Computed values

At the r²SCAN level, cubic NbCs2I6 [Fm-3m] ((110) in-plane biaxial strain of +1.2%) shows an energy relative to the unstrained structure of 0.779 meV atom⁻¹ and a mean biaxial stress (tension positive) of 0.245 GPa. According to PET-OMAD-S (machine-learned potential), rhombohedral Hg2CdS2Se [R3m] ((0001) in-plane biaxial strain of -0.75%) has an average volume per atom of 26 Å3/atom. At the HSE level, monoclinic GaZnAgS3 [Cm] ((001) in-plane biaxial strain of +2%) shows an effective mass of electrons of 0.20 m_0. According to GGA-PBEsol, rhombohedral RhRbS2 [R-3m] has a calculated minimum direct energy gap of 1.183 eV. At the MS0 level, cubic Y3As4 [I-43d] (remark: doubtful: it includes the strain energy of another functional's geometry) shows a ΔEf of -1.2 eV per atom. At the r²SCAN level, Ca2In6SiGe [Amm2] shows an average volume per atom of 26 Å3/atom. At the r²SCAN level, tetragonal AlGaCu2Co2Ti2 [P-4m2] shows an average volume per atom of 13 Å3/atom. According to SevenNet-0 (machine-learned potential), orthorhombic Au2SrGeS2Se2 [P21212] (ordered P21212 structure with 46% unlike-atom pairs) (remark: doubtful: it relaxed to a cell whose proportions differ from the given one's by over 8%) has a ΔE relative to the C2 configuration of -23.02 meV atom⁻¹. According to PET-OMAD-S (machine-learned potential), GaAl4P4As [R3m] has a bulk modulus B of 79 GPa. According to r2SCAN+SOC, orthorhombic ZnAuY [Pnma] (remark: doubtful: it includes the strain energy of another functional's geometry) has a ΔEf of -0.8 eV per atom. According to r²SCAN, cubic WMoBa2O6 [Fm-3m] has a cell parameter a of 8.153 Å, a mass density of 7.972 g/cm^3 and a mean distance to the closest neighbouring atom of 2.168 Å. At the r²SCAN level, triclinic Mo2TiHfO10 [P-1] (+1.6% uniaxial deformation along [001]) shows an effective mass of electrons of 1.15 m_0. According to GGA-PBEsol, rhombohedral CdCr2C [R3m] has a ΔEf of 0.0 eV per atom. At the r2SCAN+D4 level, monoclinic CuAsO4 [C2/m] (remark: doubtful: it includes the strain energy of another functional's geometry) shows a ΔEf of -1.0 eV per atom. According to GGA-PBEsol, Mn5Pt [C2/m] (remark: doubtful) has a bulk modulus B of 169 GPa. According to GGA-PBEsol, tetragonal Mo2Sr2NO5 [P4/mmm] has a bulk modulus B of 204 GPa. According to r²SCAN, tetragonal HoSb2O4Cl [P4/mmm] has an average volume per atom of 16 Å3/atom. According to PET-OMat-S (machine-learned potential), rhombohedral Pb4GeS2Se3 [R3m] has a ΔEf of -0.5 eV per atom. At the BEEF-vdW level, orthorhombic NiSr2TeO6 [Immm] (parallel spins) shows a largest on-site spin moment of 1.608 Bohr magnetons. At the r²SCAN level, 2H delafossite silver aluminium oxide shows an average volume per atom of 11 Å3/atom. When it is measured, the volume is 11.09 Å³/atom (diffraction). According to GW (G0W0@PBE), Cs2NaNF6 [Fm-3m] has a calculated minimum direct energy gap of 5.524 eV. According to SG4, tetragonal InLa5Se4 [I4/m] has a ΔEf of -1.7 eV per atom. At the HSE06+D3 level, orthorhombic perfluoromethane [Cmc21] shows a calculated minimum direct energy gap of 11.73 eV. At the r²SCAN level, TaW5Mo4 [P4/mmm] (+3% biaxial strain in the (001) plane) shows an εzz (z normal to the (001) plane) of -2.183 %.